Calculated properties

According to r²SCANh, La11TcTe12S6 in Cm has a maximum on-site magnetic moment of 2.83 Bohr magnetons, a magnetization of 0.00 T and an energy of the lowest non-ferromagnetic order relative to the ferromagnetic state of -2 meV per magnetic atom.
At the HSE06, as a correction to r²SCAN+rVV10 level, the (110) surface of MgZn3Te4 in I-42m shows a HSE06 ionization potential of the most stable surface of 5.83 eV and a HSE06 electron affinity of 3.38 eV.
According to r2SCAN, CCo2W3 in P4132 has a maximum on-site magnetic moment of 1.68 Bohr magnetons, a magnetization of 0.50 T, an absolute value of the spin polarization at E_F of 40 % and an energy of the lowest non-ferromagnetic order relative to the ferromagnetic state of 14 meV per magnetic atom.
According to HSE06, O6RaSr2 in C2/m has a computed E_g of 4.24 eV.
According to r²SCAN+rVV10, CaHf2N3 in C2/m has a net magnetic moment μ of 0.00 μ_B/atom.
At the r2SCAN level, Mg7ScSnY in P4/mmm shows a B_0 of 43 GPa.
At the r²SCAN+rVV10 level, MgIn3As3Te in C2/m shows a γ (most stable face and termination) of 0.34 J/m2 and a work function of the most stable termination of the lowest-energy surface of 6.63 eV.
At the HSE06 level, Cu2FeI4 in I-4 shows a computed E_g of 2.44 eV.
According to r2SCAN, a (110)-oriented AgPd2Zr6 surface in I4/mmm has a vacuum work function of 3.75 eV.
At the HSE06 level, Ba4O8Pd2Sn in Immm shows a formation energy of -2.00 eV per atom.
At the DD-r²SCANH with spin-orbit coupling level, Cu3KS2 in P-3m1 shows a computed E_g of 2.71 eV. Measurements on Cu3KS2 (C2/m) find a band gap of 1.46 eV (powder, UV-vis absorption).
At the r²SCAN+rVV10 level, AsF4Li2O4Sb in P-1 shows a volume per atom of 10.0 Å3/atom.
According to r2SCAN, a (010)-oriented AlGaRu surface in Fdd2 has a surface energy of 1.93 J/m2.
At the r2SCAN level, Ba2PdSn in Pmmn shows a computed E_g of 0.00 eV.
At the r²SCAN+U+rVV10 level, the (001) surface of copper(II) chromate (CuCrO4) in P-1 (remark: may be polar) shows a surface energy of 1.21 J/m2.
At the LDA level, B2Mo2Ru in P4/mbm shows a B_0 of 344 GPa.
At the r2SCAN level, OSb3Y4 in I-42d shows a B_0 of 70 GPa.
According to r2SCAN, Mg2SbN3 in C2/m has an electronic contribution to the dielectric constant from r2SCAN of 5.69.
According to r2SCAN, ScZrCu2As3 in P63mc has a volume per atom of 18.3 Å3/atom.
According to r2SCAN, a (131)-oriented PdSn6Y2 surface in Cmmm has a surface energy of 0.85 J/m2.
At the HSE06 level, beta-barium orthotitanate shows a formation energy of -3.12 eV per atom. When Ba2TiO4 (P21/c) is measured, the formation enthalpy is -2243 kJ/mol, or -3.321 eV per atom.
According to r²SCAN+rVV10, Cs3CaSn2Br9 in Pnma has a net magnetic moment μ of 0.00 μ_B/atom.
At the r²SCAN+rVV10 level, NaBiO3 in C2/m (no spin) shows a volumetric mass density of 6.32 g/cm^3 and an E_coh of 3.71 eV per atom. In experiments on NaBiO3 (R-3), the density is 6.5 g/cm³ (given as relative density).
At the the study of a defect (r²SCAN, against HSE06's band edges) level, interstitial H in TiSi5O12 in C2 shows a defect formation energy E_f (E_F at midgap, most favorable chemical potentials) of 1.01 eV.
According to r²SCAN+rVV10, Ce2GdRb5S8 in C2/m has a volume per atom of 29.4 Å3/atom.
According to r²SCAN (on a learned potential's structures, which DFT didn't relax again where its forces were small, with any size correction from that potential's own relaxations), Na2WO4 in Fd-3m (ion: H, by: interstitial, directions: 1) has a hydrogen interstitial migration energy along the most favorable pathway of 0.2 eV.
According to r2SCAN, Gd2O7Pd2 in P21 has a volume per atom of 12.2 Å3/atom.
According to HSE06, HfS2Se2Zr in P3m1 has a computed smallest direct band-gap energy E_g,dir of 2.03 eV and a computed E_g (with SOC) of 1.18 eV.
At the r2SCAN level, Au2C2Ta3 in R-3m shows a ΔE vs. competing phases of 19 meV per atom and a DOS at the Fermi level of 0.52 per eV per atom.
According to r²SCAN+rVV10, Ba5Hf3O12 in P2/m has a volumetric mass density of 7.41 g/cm^3, a ΔE vs. competing phases of 35 meV per atom and an E_coh of 6.65 eV per atom.
At the r2SCAN level, a (151)-oriented B2NiTa surface in Cmcm shows a surface energy of 2.87 J/m2.
According to r2SCAN, AlB2-type yttrium disilicide has a net magnetic moment μ of 0.00 μ_B/atom.